[PBEsol] rhombohedral Ge3C [R3m]: volume = 17.5 Å3/atom
[PET-MAD-S 1.6 (machine-learned potential)] tetragonal Cs4SnWCl12 [P4/mmm]: B0 = 11 GPa
[r2SCAN] monoclinic IrCoSi2 [P21]: ΔHf = -0.51 eV atom⁻¹
[PBE] SrCuHfO4 [I4mm], at 10 GPa: density of states within about 0.2 eV of the Fermi energy = 0.090 states/eV per atom
[revPBE] L12 Ag3Mg (remark: doubtful): density of states within about 0.2 eV of the Fermi energy = 0.306 states/eV per atom
[PET-OMat-S (machine-learned potential)] rhombohedral TaSi6C7 [R3m]: ΔHf = -0.15 eV atom⁻¹
[rVV10] Sn4C9Si3 [P3m1], +1.6% biaxial strain in the (0001) plane: density of states within about 0.4 eV of the Fermi energy = 0.156 states/eV per atom, strain energy = 6.731 meV atom⁻¹, mean in-plane stress σ∥ (positive = tensile) = 4.850 GPa
[PET-OMat-S (machine-learned potential)] TiW [R-3m]: volume = 16.6 Å3/atom
[PBEsol] monoclinic ordered ZrNbSi1.5Ge0.5 [Pm], on the lattice of Ti2Nb2Si3Ge: average nearest-neighbor distance ⟨dNN⟩ = 2.553 Å, ⟨d⟩ from the Zr site to its 12 NNs = 2.833 Å
[PET-OMat-S (machine-learned potential)] hexagonal FeB2 [P6/mmm]: volume = 7.3 Å3/atom [measured: volume 8.12 Å³/atom (diffraction)]
[PBE] NbOBrI, sheet, +3% biaxial strain in its plane (remark: doubtful): smallest first-neighbour distance of oxygen = 1.783 Å, longest center-to-vertex distance in the O coordination polyhedron = 2.268 Å
[WC] TiSnTaS6, sheet: calculated energy gap = 0.00 eV
[LDA] cubic ZrSiO4 [F-43m]: calculated energy gap = 4.88 eV [measured: ZrSiO4 (I41/amd): band gap 7.1 eV (estimate from synchrotron-excited luminescence spectra)]
[PBE] NaNbO3 [Pm] (remark: doubtful: it includes the strain energy of another functional's geometry): total-energy difference E − E_Pm-3m = -9.24 meV atom⁻¹
[r2SCAN] orthorhombic ordered In0.25Ga0.5Al0.25Sb [Pmm2], -1.5% uniaxial strain along [100], other dimensions held: average nearest-neighbor distance ⟨dNN⟩ = 2.673 Å, smallest first-neighbour distance of indium = 2.789 Å, longest center-to-vertex distance in the In coordination polyhedron = 2.792 Å
[MACE-MPA-0 (machine-learned potential)] rhombohedral FeAlO3 [R32] (remark: not the ground state): Voigt–Reuss–Hill shear modulus = 86.55 GPa, Young's modulus (Voigt–Reuss–Hill average) = 219.0 GPa, elastic constant C11 = 283.4 GPa, elastic constant C12 = 115.9 GPa, elastic constant C13 = 81.42 GPa, elastic constant C33 = 278.0 GPa